Calculated properties

CsCl-type FeTi, dilute Mg impurity by DFT (r2SCAN) → enthalpy of solution of Mg substituting for Fe 1.47 eV, E$_{sol}$(Mg_Fe) at the solubility limit 1.47 eV, misfit volume of substitutional magnesium on the iron sublattice 7.8 Å^3, Mg–vacancy binding energy for Mg on the Fe site -0.38 eV
Cu$_2$MnSn (space group Fm$\bar{3}$m, No. 225) by DFT (r2SCAN) → magnetic moment per atom 1.03 μB per atom; vs measured: saturation moment per atom = 1.028 μB (saturation magnetisation)
gamma-CuBr (space group F-43m) by DFT (r2SCAN) → B$_0$ 50 GPa; vs measured: bulk modulus = 38.7 GPa
LaMoO3 (space group Pnma), (121) surface by PET-MAD, on structures that it relaxed and DFT didn't (remark: on (121), next to La, Mo and O) → activation energy for dissociative chemisorption of N$_2$(g) (ML potential energies and geometries) 2.52 eV, activation energy for N$_2$* dissociation (ML potential energies and geometries) 4.11 eV, N$_2$ dissociation TS energy from a machine-learning potential on structures it optimized 2.52 eV
LiSbZn (space group P6$_3$mc, No. 186), (11$\bar{2}$0) surface plane by r²SCAN+rVV10 → E$_{surf}$ 0.67 J m⁻²
MgZn2As2 (space group P-3m1), neutral Zn vacancy by r²SCAN+rVV10 → total magnetic moment difference (cell with one vacancy minus perfect cell) 0.00 μB
BaO$_7$Si$_2$V (space group Cmcm, No. 63) by r²SCAN+U → B$_0$ 101 GPa
Nb4MoSb4 (space group I4/m), dilute Cu solute by DFT (r2SCAN) → Cu solution enthalpy 1.02 eV, Cu dissolution enthalpy under solute-saturated conditions 1.02 eV, V(cell with one Cu solute) − V(pristine cell) -0.2 Å^3, ΔH$_{sol}$(saturation) − ΔH$_{sol}$(elemental reference) 0.00 eV
Ag$_3$PS$_4$ (space group Pmn2$_1$, No. 31) by a calculation of effective masses (r²SCAN on HSE06's structure, without spin-orbit coupling) → electron DOS mass 0.24 m_e, m*$_{DOS}$,h 1.03 m_e, ⟨m$_h$*⟩ 0.98 m_e, minimum energy separation to the next conduction band for states near the CBM 0.96 eV, effective electron mass m$_n$* in the direction of lowest mass 0.24 m_e, largest principal value of the conduction-band effective mass tensor 0.27 m_e
ScPd12B6 (space group Cmc21) by DFT (r2SCAN) → magnetic moment per atom 0.00 μB per atom
AlHf$_2$NZr (space group Cmcm, No. 63) by DFT (r2SCAN) → formation enthalpy -1.08 eV atom⁻¹
V72MnGe23N24 (space group Fmm2) by DFT (r2SCAN) → volume 11.8 Å³/atom